DFT results

Q: What does HSE06 give for zinc-blende AlAs (space group F-43m)?
A: The computed smallest direct gap is 2.95 eV and the computed band gap with SOC is 1.97 eV.
Experiment gives it a smallest direct gap of 3.02 eV and a band gap of 2.2 eV (0 K).

Task: estimate the r2SCAN result for PuSi (space group Pnma).
Answer: net spin moment 2.96 μ_B/atom
In the lab, it shows a saturation moment per atom of 0.165 μB (saturation magnetisation).

Q: What does r2SCAN give for Sn₁₅CuPt₁₆Mg₃₂ (space group Fmm2, No. 42)?
A: The net spin moment is 0.00 μ_B/atom.

Q: What does r2SCAN give for Al₁₂Mg₁₆U (space group I4̄3m, No. 217)?
A: The formation energy per atom is -0.04 eV atom⁻¹.

Task: estimate the r2SCAN result for the (001) Bi₂Sc₄O surface (space group I4/mmm, No. 139).
Answer: workfunction 2.89 eV

Q: What does r2SCAN give for a neutral yttrium-site vacancy in Ir₇Y₃B₂ (space group R3̄m, No. 166)?
A: The total magnetic moment change ΔM upon vacancy formation is 0.00 μB.

Q: What does r2SCAN give for Ti7V16SiO56 (space group R-3)?
A: The theoretical density is 2.85 g/cc, the formation energy ΔE_cp relative to the most competing phases is 8 meV per atom and the cohesive energy E_c is 6.12 eV atom⁻¹.

Task: estimate the HSE06 result for Na₂SbBr₅ (space group C2, No. 5).
Answer: computed smallest direct gap 2.06 eV and computed band gap with SOC 1.94 eV

Q: What does r2SCAN+rVV10 give for a silver interstitial in ordered ZnTe₀.₅Se₀.₅ (space group P4̄m2, No. 115)?
A: The volume occupied by a single inserted Ag atom is 20.4 Å³ and the net cell magnetic moment change ΔM for one added Ag atom is 0.00 μB.

Task: estimate the HSE06 result for V₅Ca₃O₁₂ (space group Ia3̄d, No. 230).
Answer: computed E_gap 1.91 eV

Task: estimate the HSE06 result for a neutral oxygen-site vacancy in La₂W₃O₁₂ (lanthanum(III) tungstate) (space group C2/c, No. 15).
Answer: total magnetic moment change ΔM upon vacancy formation 0.00 μB

Q: What does r2SCAN give for ordered BeTe₀.₅Se₀.₅ (space group I4̄2d, No. 122)?
A: The net spin moment is 0.00 μ_B/atom.

Task: estimate the r2SCANh result for Al₁₅ScSi₈Se₈ (space group C2, No. 5).
Answer: volume per atom 23.6 Å3/atom

Task: estimate the HSEsol result for Bi₈Y₇Ca₈SbSe₃₂ (space group C2/m, No. 12).
Answer: formation energy per atom -1.44 eV atom⁻¹

Q: What does revTPSS give for Zr₅HfC₆ (space group C2/m, No. 12)?
A: The net spin moment is 0.00 μ_B/atom.

Task: estimate the r2SCAN+rVV10 result for a hydrogen interstitial in Y₃As₂Te (space group P3̄m1, No. 164).
Answer: E_b of one added H atom -0.46 eV, volume occupied by a single inserted H atom 4.1 Å³ and net cell magnetic moment change ΔM for one added H atom 0.00 μB